Sn13O24 (space group P42/m); r2SCAN; net magnetization: 0.0 μB/atom
antiferroelectric orthorhombic sodium metaniobate (space group No. 57); r2SCAN; ρ_calc: 4.59 g/cm3; energy relative to competing phases: -50 meV/atom; energy of cohesion: 5.95 eV per atom; vs measured: density 4.44 g/cm³ (lueshite)
WMo6 (space group R-3m); r2SCAN+D4; compression modulus: 284 GPa
Cs2W6Br3Cl11 (space group P31c), (0001) surface; r2SCAN; surface energy σ: 0.1 J/m²
lead metagermanate (PbGeO₃) (space group No. 36); r2SCAN; cell volume per atom: 16 Å³ per atom; vs measured: PbGeO3 (R-3): volume 17.08 Å³/atom (293 K, diffraction)
palladium boride Pd₂B (space group No. 58); r2SCAN; elastic shear modulus: 49 GPa; elastic modulus (E): 136 GPa
magnesium iron oxide Mg₄FeO₅ (space group No. 11); PBEsol+U (remark: without LO-TO splitting); top zone-centre optical mode: 611 cm⁻¹
LaTcO5 (space group Cmcm); r2SCAN with independent particles and HSE06's gap, at long wavelengths; static birefringence Δn (IPA): 0.138; long-wavelength refractive index (IPA): 2.14
zinc niobium sulfide ZnNb₄S₈ (space group No. 216); r2SCAN+rVV10; elastic shear modulus: 46 GPa; elastic modulus (E): 118 GPa
radium uranium oxide RaUO₄ (space group No. 57); r2SCAN+U; net magnetization: 0.0 μB/atom
manganese aluminum niobium oxide MnAlNbO₅ (space group No. 2); HSE06, on the structure from r2SCAN+U, of the electrons alone, at long wavelengths; n: 1.969; birefringence Δn: 0.061
Na2AuSb (space group Cmcm), temperature: 300; Boltzmann equation in r2SCAN+rVV10; lattice thermal conductivity (κxx + κyy + κzz)/3 at room temperature (r2SCAN, BTE): 0.93 W m-1 K-1; lattice thermal conductivity along the least conductive direction at room temperature (BTE, r2SCAN): 0.75 W m-1 K-1; κL,max/κL,min at room temperature (r2SCAN, BTE): 1.54; average frequency-normalised phonon linewidth at room temperature (Boltzmann transport, r2SCAN): 5.82 %; wave-like tunneling fraction of the lattice thermal conductivity at room temperature from the Boltzmann transport equation with r2SCAN: 13.00 %
Ni2VO4F (space group P21/c), temperature: 300; Boltzmann equation in r2SCAN+U; average frequency-normalised phonon broadening at room temperature at the r2SCAN+U level: 1.6 %; off-diagonal share of the phonon thermal conductivity at room temperature (Hubbard-corrected r2SCAN): 6 %
In2SnBi2 (space group C2/m); r2SCAN+rVV10; elastic shear modulus: 8 GPa; elastic modulus (E): 23 GPa
scandium zirconium titanium nitride Sc₂ZrTiN₄ (space group No. 166); r2SCAN; cell volume per atom: 11 Å³ per atom
CaZnNI (space group No. 61), (101) surface; r2SCAN+rVV10; valence band maximum below the vacuum level: 4.2 eV
Li₇Sr₃Mg₃O₃F₁₃ (space group No. 129); r2SCAN; elastic shear modulus: 52 GPa; elastic modulus (E): 128 GPa
nickel aluminum silicide Ni₄AlSi₃ (space group No. 146); r2SCAN; rms Fermi velocity: 4.33 10⁵ m/s; ħω_p,a: 3.14 eV; intraband plasma frequency for b-axis polarisation: 3.14 eV; c-axis plasma frequency: 3.08 eV
CaSnTe2 (space group P4/nmm); HSE06, on the structure from r2SCAN+rVV10, of the electrons alone, at long wavelengths; Δn (HSE06): 1.551; refractive index from the HSE06 hybrid functional: 4.271
Hf₇Ge₂N₁₀ (space group No. 164); r2SCAN; net magnetization: 0.0 μB/atom
zinc cobalt selenide ZnCo₂Se₄ (space group No. 156); r2SCAN+rVV10 (remark: without scattering by electrons or spins; metallic, and in good metals electrons carry most of the heat; the lattice part leaves out scattering by electrons, so may be too high); lattice thermal conductivity along the a axis at room temperature from the Boltzmann transport equation with r2SCAN: 6.40 W m-1 K-1; component of the lattice thermal conductivity tensor along b at room temperature (DFT-r2SCAN, BTE): 6.40 W m-1 K-1; c-axis lattice thermal conductivity at room temperature from the Boltzmann transport equation with r2SCAN: 0.54 W m-1 K-1; average LTC at room temperature excluding isotope scattering, from r2SCAN Boltzmann transport calculations: 4.59 W m-1 K-1; lattice thermal conductivity along the most conductive direction at room temperature (BTE, r2SCAN): 6.40 W m-1 K-1
Li₁₃Mg₃Pd₅Ge₅Te₃ (space group No. 160), wavelength: 633, thickness: 10; PBEsol, from the optical spectrum; ħω_p (Drude): 3.64 eV
Fe7Ni8Ga (space group I4/mmm); r2SCAN; net magnetization: 1.6 μB/atom
lithium cadmium tin antimonide Li₆Cd₅SnSb₄ (space group No. 82), (210) surface; r2SCAN+rVV10; surface energy σ: 0.6 J/m²